We ran PET-OMAD-S (machine-learned potential) on KBaSeBr (P4/mmm) and found that its elastic stiffness coefficient c44 is 8.30 GPa, its Poisson's ratio (Hill) is 0.252, its polycrystalline longitudinal sound velocity is 3.342 km/s, its transverse sound velocity v_t of the polycrystalline aggregate is 1.925 km/s and its Debye characteristic temperature from elastic data is 194.7 K.

When ZnBeSi₂Sb₄ (I-4, #82) is calculated with DFT (r2SCAN), the m_e* is 0.35 m₀.

When ordered Cd₀.₈Zn₀.₂Se (I-4m2, #119) is calculated with optB88-vdW, the volume is 28.3 Å^3/atom.

When In (I4/mmm) (+1% uniaxial strain along [001]) is calculated with PBEsol+D3(BJ), the density of states within about 0.2 eV of the Fermi energy is 0.413 states/eV per atom, the avg. Fermi velocity v_F is 15.92 10⁵ m/s, the direction-averaged Drude plasma frequency is 10.93 eV, the basal-plane Drude plasma energy ħω_p is 10.76 eV, the Drude plasma energy ħω_p along the c axis is 11.28 eV and the ρ_0λ averaged over transport directions is 6.951 10⁻¹⁶ Ω m². Experimentally, unstrained In (I4/mmm) has a plasma energy of 10.9 eV (unrestricted Drude plus two-Lorentz fit).